Computed values

Task: estimate the HSE06 result for RbK2AlF6 (Fm-3m).
Answer: net magnetization 0.00 μB/atom

Q: What does r²SCAN give for monoclinic CaO₆Re₂Sr (P2₁/m)?
A: The calculated smallest direct gap is 1.42 eV.

Task: estimate the r²SCAN result for hexagonal AsLuNi (P6₃/mmc).
Answer: shear modulus of elasticity 63.3 GPa and Young's modulus E 162 GPa

Q: What does r²SCAN give for cubic Ni₈Os₈Si₇Ta₆ (Fm3̄m)?
A: The atomic volume is 13.2 Å^3/atom.

Q: What does r2SCAN+rVV10 give for rhombohedral BiSbU₂ (R3̄m) (remark: the magnetic order is undecided)?
A: The largest atomic magnetic moment is 2.67 μB, the magnetic polarization J is 0.00 T, the absolute DOS spin polarization at EF is 0.0 % and the energy of the lowest non-ferromagnetic order relative to the ferromagnetic state is 0.0 meV per magnetic atom.

Measurements on Na2Ti2O5 (phase not stated) find a formation enthalpy of -2539.7 kJ/mol (298 K).
Task: estimate the r2SCAN+U result for orthorhombic sodium dititanate (Na₂Ti₂O₅) (Fdd2).
Answer: E_form -2.79 eV per atom

Experiment gives VS (Pnma) a volume of 14.11 Å³/atom (diffraction).
Task: estimate the r2SCAN+D4 result for orthorhombic vanadium(II) sulfide (VS) (Pnma) (spin-paired calculation).
Answer: atomic volume 13.4 Å^3/atom

Q: What does r2SCAN+U give for orthorhombic CFeO₅Sr₂ (Amm2)?
A: The net magnetization is 0.00 μB/atom.

Task: estimate the r²SCAN result for monoclinic HfLuNbO₆ (Pc).
Answer: atomic volume 11.7 Å^3/atom

Q: What does r²SCAN give for LaMnFeP2 (I-4m2)?
A: The largest atomic magnetic moment is 3.09 μB, the magnetic polarization J is 0.00 T and the absolute DOS spin polarization at EF is 0.0 %.

Q: What does r2SCAN+U with independent particles and r2SCAN+U's gap, where absorption reaches 1 per μm give for cubic Ba₂CrO₆Ru (Fm3̄m) (gap: own, wavelength: 589, thickness: 500) (remark: by direct transitions alone, 0.40 eV above the indirect gap)?
A: The photon energy at α = 1 × 10⁴ cm⁻¹ is 1.54 eV.

Task: estimate the r2SCAN+rVV10 result for K2Ti6O12Se (C2/m).
Answer: K0 54 GPa

Q: What does r2SCAN+rVV10 give for tetragonal Ba₅F₄Te₃ (P4/mmm)?
A: The E_form is -3.16 eV per atom.

Task: estimate the HSE06 result for CaBe2AsP (Pnma).
Answer: calculated smallest direct gap 1.14 eV

As measured, AgFeO2 (3-layer polytype, R-3m) has an optical gap of 1.82 eV (powder, diffuse reflectance).
Q: What does G0W0 from HSE06 give for 2H-AgFeO2 (P63/mmc)?
A: The G0W0/HSE06 lowest spin-allowed direct bandgap is 3.04 eV, the exchange splitting of the conduction band minimum from G0W0 on top of HSE06 is 0.00 eV, the HSE06+G0W0 band gap is 2.96 eV and the VBM exchange splitting ΔEex (G₀W₀/HSE06) is 0.00 eV.

In experiments on V2O5 (Pmmn), the density is 3.4 g/cm³ (given as relative density) and the cohesive energy is 5.68 eV per atom (atomization enthalpy at 298 K, from measured heats, thermochemical cycle).
Q: What does r2SCAN+rVV10 give for B-vanadia?
A: The D_calc is 4.29 g/cm³, the ΔE vs. competing phases is 19 meV/atom and the cohesive energy is 5.93 eV per atom.

Task: estimate the r2SCAN+U result for monoclinic Mn₄NaO₈ (C2/m).
Answer: D_calc 3.76 g/cm³

Task: estimate the r²SCAN result for rhombohedral Gd₈H₂N₄O₅ (R3m).
Answer: atomic volume 14.4 Å^3/atom

Q: What does HSE06+D3 give for K2CuNiCl6 (P21/c)?
A: The calculated VBM–CBM gap is 2.49 eV.

Q: What does r²SCAN give for orthorhombic B₄Be₂V₅ (Immm)?
A: The K0 is 211 GPa.

Task: estimate the GGA-PBE result for orthorhombic AlSi₂Tm₂ (Immm).
Answer: K0 92 GPa

Task: estimate the GGA-PBE result for orthorhombic Al₂LuPt (Cmcm).
Answer: atomic volume 18.5 Å^3/atom

Q: What does r²SCAN give for tetragonal N₂NbTi₂ (I4/mmm)?
A: The net magnetization is 0.00 μB/atom.

Task: estimate the r²SCAN result for tetragonal Al₄Fe₄Ga₄Zr (I4/mmm).
Answer: D_calc 6.33 g/cm³, ΔE vs. competing phases 2 meV/atom, cohesive energy 4.16 eV per atom and density of states at the Fermi energy 0.44 per eV per atom

When O11Ti6 (P-1) is measured, the formation enthalpy is -5248.1 kJ/mol (298 K).
Q: What does r2SCAN+U give for orthorhombic O₁₁Ti₆ (Imm2)?
A: The E_form is -3.18 eV per atom.

Q: What does r2SCAN+D4 give for triclinic F₇TaXe (P1)?
A: The atomic volume is 18.1 Å^3/atom.

Task: estimate the r²SCAN result for tetragonal Ac₂Fe₄O₁₁Sr₂ (P4/mmm).
Answer: largest atomic magnetic moment 3.72 μB, magnetic polarization J 0.00 T and energy of the lowest non-ferromagnetic order relative to the ferromagnetic state -355 meV per magnetic atom

Q: What does HSE06 give for hexagonal HgO₂Sr (P6₃/mmc)?
A: The calculated smallest direct gap is 4.01 eV.

Task: estimate the GGA-PBEsol result for cubic H₃Ti₄ (I4̄3d).
Answer: E_form -0.31 eV per atom

Experiment gives FeOCl (Pmmn) a band gap of 1.9 eV.
Task: estimate the r2SCAN+U result for orthorhombic iron(III) oxychloride (FeOCl) (Pmm2).
Answer: calculated VBM–CBM gap 2.38 eV

Q: What does r2SCAN+U give for orthorhombic manganese(III) arsenate (MnAsO₄) (Cmmm)?
A: The E_form is -1.67 eV per atom.

Q: What does r2SCAN+rVV10 give for tetragonal ClCo₂Cs₂Te₂ (I4/mmm)?
A: The calculated VBM–CBM gap is 0.00 eV.